Calculated properties

At the MACE-MPA-0 (machine-learned potential) level, V5MgO12 (space group C2) (+1% uniaxial strain along [100]) shows an average volume per atom of 14.4 Å^3/atom.
At the DFT-PBEsol level, AuBe5-type Ni5U (+3% biaxial strain in the (001) plane) shows an average volume per atom of 12.7 Å^3/atom.
At the DFT-r2SCAN level, GaAl2P3 (space group P3m1) (+0.8% uniaxial strain along [0001]) shows a strain energy of 0.635 meV per atom and a uniaxial stress (tension positive) of 1.297 GPa.
According to SG4, Rh3YbB2 (space group P6/mmm) has an average volume per atom of 12.5 Å^3/atom.
At the DFT-PBEsol level, Al6Rh2Nb (space group Fmmm) shows a calculated electronic band gap of 0.00 eV.
At the HSE06+D3(BJ) level, C4H12Br6O4Ta2 (space group P-1) (at 0.5 GPa) (remark: without LO-TO splitting) shows a maximum zone-center phonon frequency (no LO-TO splitting) of 3202 cm^-1.
According to MN12-SX, C8H4N2Se2 (space group P21/c) (at 1 GPa) has a calculated electronic band gap of 3.62 eV.
According to SevenNet-0 (machine-learned potential), In2Au2Sb (space group P-3m1) (+1% biaxial strain in the (0001) plane) has a strain energy of 0.655 meV per atom and a mean in-plane stress (negative in compression) of 0.401 GPa.
In the lab, Co3V (P6/mmm) shows a volume of 11.21 Å³/atom (diffraction). According to DFT-PBEsol, Co3V (space group I4/mmm) has an average volume per atom of 10.6 Å^3/atom.
According to DFT-r2SCAN, Au2Rh2Ca4CN (space group I4/mmm) has a K_0 of 84 GPa.
At the SevenNet-0 (machine-learned potential) level, PtCoMnV (space group Pmmm) (remark: doubtful: it relaxed to a cell whose proportions differ from the given one's by over 8%; without LO-TO splitting) shows a maximum zone-center phonon frequency (no LO-TO splitting) of 218 cm^-1.
According to rev-vdW-DF2, ordered W0.5Mo0.5S0.5Se1.5 (space group Pm) (+0.8% uniaxial strain along [010]) has an average volume per atom of 20.0 Å^3/atom.
At the MACE-MPA-0 (machine-learned potential) level, Pb2Al6Mn (space group P-62m) (remark: doubtful: it relaxed to a cell whose proportions differ from the given one's by over 8%) shows a C44 of 16.83 GPa, a VRH Poisson's ratio of 0.406, a polycrystalline longitudinal sound velocity of 3.449 km s⁻¹, a shear sound speed (polycrystalline) of 1.373 km s⁻¹ and a θ_D^el of 171.8 K.
At the RPA@r2SCAN level, Ir3Te2 (space group R32) shows a formation energy of 0.22 eV per atom.
According to DFT-r2SCAN, ZnCu2O4 (space group I41/a) has a formation energy of -0.87 eV per atom.
According to DFT-r2SCAN, ScSb2O4Cl (space group P4/mmm) (on the lattice of LuSb2O4Cl) has a K_0 of 74 GPa.
At the HSE12s level, GaV2C (space group R-3m) shows a calculated electronic band gap of 0.00 eV.
According to PET-OMat-S (machine-learned potential), MoLa2O6 (space group Ccce) has a K_0 of 94 GPa.
According to DFT-r2SCAN, ordered Sr3Al0.5Ga0.5O (space group P4/mmm) (P4/mmm order with 33% unlike pairs) has an average volume per atom of 27.2 Å^3/atom.
According to DFT-PBEsol, Fe13Ge3 (space group Pm-3m) (-0.75% uniaxial strain along [110]) has a density of states within about 0.4 eV of the Fermi energy of 0.977 states/eV per atom, a spin polarization P close to the Fermi level of -0.39 %, a largest on-site spin moment of 2.480 μ_B, a strain energy of 0.398 meV per atom and a uniaxial stress (tension positive) of -1.543 GPa.
At the DFT-r2SCAN level, SnHg2Cd3Se6 (space group C2) (on the lattice of SnHg2Zn3Se6) shows an average nearest-neighbor distance of 2.763 Å and an avg. NN distance at the Cd site (6 neighbors) of 2.773 Å.
According to r2SCAN+D4, C2Br3N (space group Cmc21) (at 3 GPa) has a calculated electronic band gap of 2.77 eV.
According to DFT-r2SCAN, MoCo (space group R-3m) (remark: not the ground state) has a net spin moment of 0.81 Bohr magnetons per atom.
According to WC, Fe3Co2Pt (space group P-3m1) (on the lattice of Fe3Co2Ni) has a net spin moment of 2.01 Bohr magnetons per atom.
According to DFT-PBEsol, SnPb3S2SeTe (space group I4mm) (remark: doubtful: the gap is so narrow that the bands may be crossed or inverted) has a calculated min. direct gap of 0.107 eV.
At the PET-MAD-S 1.6 (machine-learned potential) level, Zn2HgSnS4 (space group I-42m) (-1% biaxial strain in the (001) plane) shows an average volume per atom of 24.0 Å^3/atom.
At the DFT-r2SCAN level, Nb4W3Mo2 (space group P-3m1) shows a K_0 of 241 GPa.
At the DFT-PBEsol level, AgCdAlTe3 (space group Cm) shows an average volume per atom of 31.4 Å^3/atom.
At the DFT-r2SCAN level, NbNiGe (space group Pnma) shows an average volume per atom of 14.1 Å^3/atom.
At the DFT-PBEsol level, BaNaP (space group F-43m) shows a Hill shear modulus of 12.42 GPa, a modulus of elasticity (Hill average) of 32.84 GPa, a C11 of 58.67 GPa, a C12 of 16.74 GPa and a C44 of 8.63 GPa.
According to SevenNet-0 (machine-learned potential), IrRu7 (space group P4/mmm) (remark: doubtful: it relaxed to a cell whose proportions differ from the given one's by over 8%) has a formation energy of 0.04 eV per atom.
According to r2SCAN+D3(BJ), C8H10 (space group P21/c) (at 2 GPa) has an average electron effective mass of 1.77 m₀.